Calculations on the (010) orthorhombic N3TaZn2 surface (space group #36) with r2SCAN+rVV10 yield an ionization energy of 5.28 eV.
Calculations on cubic Ca26NiO27 (space group #225) with r²SCAN yield a formation energy of -3.13 eV/atom.
With r2SCAN+rVV10, we obtain for ilmenite CdO3Ti (space group #148) a binding energy of a hydrogen-like donor of 146.4 meV, an orbital radius of a hydrogen-like donor of 2.59 Å and a static permittivity that screens a point charge of 19.6.
With HSE, we obtain for pavonite (AgBi3S5) a theoretical least direct gap of 1.12 eV and a theoretical band gap with spin-orbit coupling of 0.60 eV. Experimentally, it has a band gap of 0.6 eV (polycrystal, 295 K, diffuse reflectance absorption edge).
With r2SCAN+rVV10, we obtain for MoI2 (space group Cmce) a net magnetic moment of 0.00 μB/atom.
Calculations on monoclinic BaCa3O8Pb2 (space group #6) with r²SCAN yield an electronic permittivity by r2SCAN of 4.38.
With r2SCAN+rVV10, we obtain for the (131) orthorhombic GaSb2Sm surface (space group #20) a surface energy of 0.84 J/m2.
With r²SCAN, we obtain for the (111) orthorhombic Co3Mn5 surface (space group #65) a work function of 3.90 eV.
Calculations on tetragonal LaMgPdSi2 (space group #129) with r²SCAN yield a bulk modulus of 90 GPa.
With r2SCAN+U, we obtain for monoclinic CaF32Ni3Y8 (space group #12) (remark: the magnetic order is undecided) a largest atomic moment of 1.74 μB, a magnetisation of 0.04 T and a lead of parallel spins over the best other order of 0.0 meV per magnetic atom.
Calculations on orthorhombic Ta24TiW7 (space group #69) with r²SCAN yield a bulk modulus of 220 GPa.
Calculations on AuCu3-type Pt3Tm with r²SCAN yield a volume of 16.7 Å³/atom. When Pt3Tm (Pm-3m) is measured, the volume is 16.48 Å³/atom (diffraction).
With r2SCAN+U, we obtain for Ti3O5 (space group Cmcm) a bulk modulus of 186 GPa.
With GGA-PBEsol, we obtain for L12 Al3Ti a volume of 15.4 Å³/atom.
With HSE06+D3, we obtain for monoclinic Au2GeHgSSe3 (space group #8) a volume of 23.7 Å³/atom.
Calculations on orthorhombic AgPTe (space group #62) with r²SCAN yield a bulk modulus of 49 GPa.
With G₀W₀@r2SCAN (with r2SCAN's spin-orbit coupling added), we obtain for Hg3In2Se5S (space group R3) a theoretical least direct gap by G0W0 with spin-orbit coupling of 1.04 eV and a theoretical excess of the least direct gap over the band gap by G0W0 with spin-orbit coupling of 0.00 eV.
Calculations on F_O in orthorhombic AsBHg3O7 (space group #33) with a hydrogen-like model (on r2SCAN's band mass) (remark: a hydrogen-like estimate) yield a defect's deepest level by HSE06, from the nearer band edge of 0.02 eV and a dopant donor level below the conduction-band bottom, by HSE06 of 0.02 eV.
With r²SCAN, we obtain for cubic Ca3Cd8Pt4 (space group #225) a volume of 20.7 Å³/atom. Experimentally, it has a volume of 20.55 Å³/atom (293 K, diffraction).
Calculations on the (001) orthorhombic FeMnZr surface (space group #38) with the study of adsorption in BEEF-vdW (on RPBE's structures) yield a spread of the adsorption energy of O over BEEF-vdW's ensemble of 0.28 eV.
With r²SCAN, we obtain for Ta3GaC2 (space group P63/mmc) (no spin) a volume of 13.1 Å³/atom.
With vdW-DF3-opt2, we obtain for InS (space group P63/mmc) a density of 4.60 g/cm³ and an energy above competing phases of 20 meV/atom. Experimentally, InS (Pnnm) has a density of 5.18 g/cm³.
With r2SCAN+rVV10, we obtain for rock-salt CrN (space group Fm-3m) a bulk modulus of 274 GPa. In experiments on CrN (Fm-3m), the bulk modulus is 257 GPa (powder, 300 K, synchrotron X-ray diffraction in a large-volume press).
With r2SCAN+U, we obtain for cubic F6HfMn (space group #225) a theoretical least direct gap of 5.19 eV and a theoretical band gap with spin-orbit coupling of 5.15 eV.